DFT results

MoRu3Si2 (space group P4/mmm)
functional: DFT-r2SCAN
density: 9.653 g/cm³
mean distance to the nearest neighbour: 2.518 Å
lattice constant a: 2.869 Å
lattice constant c: 9.513 Å
mean distance from the Mo site to its 14 nearest neighbours: 2.859 Å

WTaGe2Si2 (space group Amm2)
functional: DFT-r2SCAN
density: 10.63 g/cm³
mean distance to the nearest neighbour: 2.673 Å
lattice constant a: 4.663 Å
lattice constant b: 4.668 Å
lattice constant c: 8.124 Å
mean distance from the Ta site to its 10 nearest neighbours: 2.696 Å

Ti3Zn2CuGa6 (space group C2/m)
functional: DFT-r2SCAN
density: 7.150 g/cm³
mean distance to the nearest neighbour: 2.707 Å
lattice constant a: 9.425 Å
lattice constant b: 5.539 Å
lattice constant c: 6.730 Å
β of the conventional cell: 91.39 °

Ag2ZnSiTe4 (space group I-42m)
functional: DFT-HSE06
density: 5.635 g/cm³
mean distance to the nearest neighbour: 2.620 Å
lattice constant a: 6.102 Å
lattice constant c: 12.97 Å
mean distance from Ag to its 4 nearest neighbours: 2.779 Å

Sn4S5O (space group Cm)
functional: r2SCAN+rVV10
density: 4.479 g/cm³
mean distance to the nearest neighbour: 2.399 Å
lattice constant a: 15.39 Å
lattice constant b: 3.656 Å
lattice constant c: 9.679 Å
β of the conventional cell: 117.6 °

Ba3Ca4O7 (space group Immm)
functional: DFT-r2SCAN
density: 4.720 g/cm³
mean distance to the nearest neighbour: 2.468 Å
lattice constant a: 3.616 Å
lattice constant b: 5.184 Å
lattice constant c: 25.69 Å
mean distance from the Ca site to its 6 nearest neighbours: 2.545 Å

Mn3Fe (space group Pm-3m)
functional: DFT-r2SCAN
density: 8.884 g/cm³
mean distance to the nearest neighbour: 2.443 Å
lattice constant a: 3.455 Å
mean distance from Fe to its 12 nearest neighbours: 2.443 Å
mean distance from Mn to its 12 nearest neighbours: 2.443 Å

Sc2HfCdC (space group P4/mmm)
functional: DFT-PBEsol
density: 7.234 g/cm³
mean distance to the nearest neighbour: 2.427 Å
lattice constant a: 4.482 Å
lattice constant c: 4.489 Å
mean distance from the Cd site to its 12 nearest neighbours: 3.171 Å

K2SrO2 (space group P-3m1)
functional: DFT-PBEsol
remark: doubtful
density: 2.942 g/cm³
lattice constant c: 8.987 Å

orthorhombic ZnGeN2 (space group Pna21)
functional: DFT-r2SCAN
density: 6.074 g/cm³
mean distance to the nearest neighbour: 1.898 Å
lattice constant a: 5.447 Å
lattice constant b: 6.425 Å
lattice constant c: 5.188 Å
mean distance from Ge to its 4 nearest neighbours: 1.861 Å
measured: a = 5.467, b = 6.446, c = 5.191 Å (powder XRD, on the paper's own axes)

Mg3Zn3HfO8 (space group C2/m)
functional: DFT-r2SCAN
density: 6.022 g/cm³
mean distance to the nearest neighbour: 2.103 Å
lattice constant a: 8.586 Å
lattice constant b: 8.590 Å
lattice constant c: 6.057 Å
β of the conventional cell: 134.7 °

SrBaSi (space group P4_2/mmc)
functional: DFT-r2SCAN
density: 3.497 g/cm³
mean distance to the nearest neighbour: 3.392 Å
lattice constant a: 5.554 Å
lattice constant c: 7.789 Å
mean distance from the Ba site to its 4 nearest neighbours: 3.392 Å

BeCdZn2S4 (space group I-42m)
functional: DFT-HSE06
density: 4.052 g/cm³
mean distance to the nearest neighbour: 2.231 Å
lattice constant a: 5.444 Å
lattice constant c: 10.52 Å
mean distance from the Cd site to its 4 nearest neighbours: 2.526 Å

In2Al5As4P3 (space group R3m)
functional: DFT-r2SCAN
density: 3.850 g/cm³
mean distance to the nearest neighbour: 2.453 Å
lattice constant a: 4.036 Å
lattice constant c: 69.46 Å
mean distance from the P site to its 4 nearest neighbours: 2.470 Å

Al2GaSbAs2 (space group P1)
functional: DFT-HSE06
density: 4.398 g/cm³
mean distance to the nearest neighbour: 2.492 Å
lattice constant a: 7.130 Å
lattice constant b: 7.131 Å
lattice constant c: 7.918 Å
mean distance from Sb to its 4 nearest neighbours: 2.635 Å

Ba2N2Cl (space group C2/c)
functional: DFT-r2SCAN
density: 4.745 g/cm³
mean distance to the nearest neighbour: 2.186 Å
lattice constant a: 15.57 Å
lattice constant b: 4.333 Å
lattice constant c: 7.162 Å
β of the conventional cell: 101.6 °